First-principles data

CsTaBr6 (cesium hexabromotantalate(V)) [C2/m] was studied in HSE06 hybrid DFT, where its volume equals 41.9 Å³ per atom. CN4Ta3W2 [P3m1] was studied in PET-OMat-S (machine-learned potential), where its volume equals 10.8 Å³ per atom. Within HSE06 hybrid DFT, aluminum gallium oxide (AlGaO3) [C2/c] is found to have a volume of 9.8 Å³ per atom. In experiments on unstrained WO2 (P21/c), the volume is 11.09 Å³/atom (diffraction). Within OFR2, rutile tungsten dioxide [P42/mnm] ((100) plane strained biaxially by -1%) is found to have a volume of 10.9 Å³ per atom. Within r2SCAN meta-GGA, intermetallic Hf3VCo4 [P4/mmm] ((001) plane strained biaxially by -1%) (remark: doubtful) is found to have a volume of 14.7 Å³ per atom. Within r2SCAN meta-GGA, cobalt gallium carbide (Co5GaC2) [Immm] ((001) plane strained biaxially by +1%) (remark: doubtful: it relaxed to a cell whose proportions differ from the given one's by over 8%) is found to have a volume of 9.6 Å³ per atom. Within PET-OMAD-S+D3(BJ) (machine-learned potential), C7H6FN3O4S2 [P1] is found to have a volume of 10.9 Å³ per atom. Hf2Zr3Se4Te6 [Cm] was studied in r2SCAN+D3(BJ), where its volume equals 28.9 Å³ per atom. scandium nickel antimonide (ScNi2Sb) [Fm-3m] was studied in DFT-LDA, where its volume equals 14.3 Å³ per atom. Within r2SCAN+D3(BJ), C2HgN2Se2 [P21/c] is found to have a volume of 21.2 Å³ per atom. As measured, unstrained Ir3Mo (P63/mmc) has a volume of 14.29 Å³/atom (diffraction). Within r2SCAN meta-GGA, D019 Ir3Mo ((0001) plane strained biaxially by -1%) is found to have a volume of 14.3 Å³ per atom. intermetallic K2CdSn [Cmcm] was studied in DFT (PBEsol), where its volume equals 36.5 Å³ per atom. calcium lead tin oxide (CaPbSn2O6) [Pmm2] was studied in DFT (PBEsol), where its volume equals 13.4 Å³ per atom. intermetallic Sc3RuIr2Ga3 [P-62m] was studied in DFT (PBEsol), where its volume equals 16.2 Å³ per atom. Within PBEsol+U, 2H-YCuO2 [P63/mmc] is found to have a volume of 15.2 Å³ per atom. Within DFT (PBEsol), As2B7P6Sb [P3m1] is found to have a volume of 13.4 Å³ per atom. Within TM, ordered Sn0.5625Si0.4375 [P3m1] (remark: doubtful: the cell isn't fully relaxed) is found to have a volume of 27.3 Å³ per atom. Measurements on PtS2 (P-3m1) at ambient pressure find a volume of 18.26 Å³/atom (diffraction). Within SevenNet-l3i5+D3(BJ) (machine-learned potential), PtS2 (platinum(IV) sulfide) [R-3m] (8 GPa) is found to have a volume of 18.9 Å³ per atom. Pb3SeTe2 [P-3m1] was studied in PET-OMAD-S (machine-learned potential), where its volume equals 31.7 Å³ per atom. Br2ClCs2INi [Pm] was studied in DFT (PBEsol), where its volume equals 40.1 Å³ per atom. Within SOGGA, Ag2CuSn2 [C2/m] is found to have a volume of 18.6 Å³ per atom. ordered Na0.5Li0.5BaNb2O6 [I4/mmm] was studied in r2SCAN meta-GGA, where its volume equals 13.0 Å³ per atom. Ag2RuBr6 [R-3] was studied in rev-vdW-DF2, where its volume equals 26.0 Å³ per atom. NbWMoTe6 [P3m1] was studied in r2SCAN+rVV10, where its volume equals 26.2 Å³ per atom. WCuNi6 [P4/mmm] was studied in PET-OMat-S (machine-learned potential), where its volume equals 11.4 Å³ per atom. intermetallic IrCo5Ni [Cmmm] was studied in r2SCAN meta-GGA (remark: doubtful), where its volume equals 11.4 Å³ per atom. Within DFT (PBEsol), full-Heusler Ir2MnSi is found to have a volume of 13.3 Å³ per atom. Ge6SSe4Te [Cm] (3 GPa) was studied in DFT (PBEsol), where its volume equals 21.0 Å³ per atom. La4P2SbSe [P2/m] was studied in DFT (PBEsol), where its volume equals 28.5 Å³ per atom. Within PET-OMAD-S (machine-learned potential), intermetallic YPdAl5 [P4/mmm] ([100] axis strained uniaxially by +1%) is found to have a volume of 18.1 Å³ per atom. BeCu2GeS4 [Fmm2] was studied in DFT (PBEsol) (remark: doubtful: it relaxed to a cell whose proportions differ from the given one's by over 8%), where its volume equals 16.8 Å³ per atom. Pb4SnSe5 [R-3m] (at 3 GPa) was studied in HSE06 hybrid DFT, where its volume equals 27.4 Å³ per atom.